Computed values

* CsMnVS4 (space group I-4, #82): r2SCAN meta-GGA largest atom-resolved magnetic moment 3.97 μB, saturation magnetisation μ_0M_s 0.00 T, energy of the lowest non-ferromagnetic order relative to the ferromagnetic state -5 meV per magnetic atom
* BiCl3 (space group Cmcm): r2SCAN+D4 formation energy -1.20 eV atom⁻¹; vs lab value: BiCl3 (phase not stated): formation enthalpy = -379 kJ/mol (298 K)
* Sr2CoRuO6 (space group I4/m, #87): r2SCAN meta-GGA largest atom-resolved magnetic moment 2.83 μB, saturation magnetisation μ_0M_s 0.00 T, energy of the lowest non-ferromagnetic order relative to the ferromagnetic state -72 meV per magnetic atom
* ScNiIrGa4 (space group P4/mmm, #123): r2SCAN meta-GGA formation energy -0.63 eV atom⁻¹
* SiO2 (space group I-42d, #122): r2SCAN meta-GGA cell volume per atom 11.1 Å³/atom; vs lab value: SiO2 (P3221): volume = 12.54 Å³/atom (diffraction)
* AgInTe2 (space group R-3m): r2SCAN meta-GGA density 7.29 g/cm^3, formation energy ΔEcp relative to the most competing phases 115 meV atom⁻¹, atomisation energy per atom 2.71 eV atom⁻¹, total density of states (TDOS) at EF 0.54 per eV per atom; vs lab value: AgInTe2 (I-42d): cohesive energy = 2.68 eV per atom (mass spectrometry); AgInTe2 (chalcopyrite, I-42d): density = 6.12 g/cm³ (X-ray)
* Sr2TiTaO6 (space group P-1, #2): r2SCAN+U net spin moment 0.00 μB/atom
* Ba2AuAs (space group P21/m, #11): r2SCAN meta-GGA density 6.67 g/cm^3, formation energy ΔEcp relative to the most competing phases 40 meV atom⁻¹, atomisation energy per atom 3.71 eV atom⁻¹